DFT results

TlGaCl2Br2 (C2/m, #12) | rev-vdW-DF2 | volume 27 Å³/atom
Ga4TeSe2S (P3m1), P3m1 order with 0% unlike pairs | PBEsol+D3(BJ) | computed band gap 0.4 eV
rock salt hafnium nitride, -1% equibiaxial strain in (001) | PET-OMat-S (machine-learned potential) | volume 11 Å³/atom; vs experimental value: unstrained HfN (Fm-3m): volume 11.53 Å³/atom (diffraction)
cubic PbTiO3 (Pm-3m) | PBE | computed band gap 1.6 eV